First-principles data

1. trigonal NaKAsH (P3m1): HSE06 volume 25 Å³ per atom
2. orthorhombic ordered W0.5Mo0.5GeSi (Amm2): HSEsol calculated band gap 0.0 eV
3. tetragonal PoAlGaO4 (I-4m2): PBEsol calculated band gap 0.9 eV
4. MgHg2O3 (P3m1): LDA (remark: doubtful: it includes the strain energy of another functional's geometry) formation energy -1.2 eV per atom
5. AuAlSe2 (P42/m), on the lattice of AgAlSe2: r2SCAN mean distance to the nearest neighbour 2.426 Å, mean distance from the Au site to its 2 nearest neighbours 2.437 Å
6. Ra2ZrSnO6 (Fm-3m), +1% biaxial strain in the (001) plane: optB88-vdW calculated band gap 3.6 eV
7. hexagonal AlLaGe (P6/mmm), on the lattice of LaGaGe: r2SCAN resistivity from phonons at 300 K (in the basal plane) 43.16 μΩ cm, resistivity from phonons at 300 K (along c) 57.54 μΩ cm, electron-phonon coupling constant λ 0.398, electrons' mean free path at 300 K 6.958 nm; vs lab value: unstrained AlLaGe (body-centred tetragonal, LaPtSi type, I41md): resistivity 68 μΩ cm (single crystal, 300 K)
8. cubic W6SiAs (Pm-3), on the lattice of V6SiAs: r2SCAN density of states within about 0.2 eV of the Fermi level 0.383 states/eV per atom
9. ScHfO (P4/nmm): PBEsol formation energy -2.0 eV per atom
10. HgZn3S2Se2 (Pmm2): LDA lowest optical phonon at the zone centre (negative if imaginary) 29.30 cm⁻¹
11. tetragonal BaTeSe2 (P4mm), +1% biaxial strain in the (001) plane: HSE03 mean Fermi velocity 4.354 10⁵ m/s
12. tetragonal AlCu2Ag (P4/mmm): LDA (remark: doubtful: it relaxed to a cell whose proportions differ from the given one's by over 8%) volume 13 Å³ per atom
13. trigonal CdCa2Te3 (P-3m1), on the lattice of Ca2MgTe3: DD-r2SCANH calculated smallest direct gap 2.768 eV
14. cubic Cd2LaMg (Fm-3m): r2SCAN phonon-limited resistivity at 300 K 17 μΩ cm
15. Ni3Sn2Pb (R32): HSE06 volume 17 Å³ per atom
16. cubic Sn2V6O (Fm-3m): PET-OMat-S (machine-learned potential) lowest optical phonon at the zone centre (negative if imaginary) 105.2 cm⁻¹
17. BeZn2STe2 (P63mc), -1.5% biaxial strain in the (11-20) plane: PET-OMAD-S (machine-learned potential) (remark: without LO-TO splitting) highest zone-center phonon 582 cm⁻¹
18. monoclinic Eu6STe5 (C2/m): PBEsol density 7.076 g/cm³, mean distance to the nearest neighbour 3.086 Å, lattice constant a 23.07 Å, lattice constant b 4.430 Å, lattice constant c 7.702 Å, β of the conventional cell 109.4 °
19. trigonal ScYRb2S4 (P-3m1): HSE06 calculated band gap 3.1 eV
20. cubic CuBa4 (Pm-3m): SG4 formation energy 0.1 eV per atom
21. rhombohedral BiFeO3 (R3c), -2% biaxial strain in the (0001) plane: r2SCAN magnetic moment 0.0 μB per atom; vs lab value: BiFeO3 (perovskite): saturation moment per atom 0.01 μB (in a saturating field, 5 K, weak ferromagnetism of canted antiferromagnet, epitaxial film, SQUID magnetometry)
22. rhombohedral Al5Ga2P4Sb3 (R3m), +4.5% biaxial strain in the (11-20) plane: r2SCAN+rVV10 volume 25 Å³ per atom
23. tetragonal AlB4N5 (I-4m2), at 10 GPa: HSE06+BSE binding energy of the lowest direct exciton 0.381 eV, refractive index at 589 nm with excitons 2.145
24. SiC (C2/m): HSE06 lowest optical phonon at the zone centre (negative if imaginary) 229.7 cm⁻¹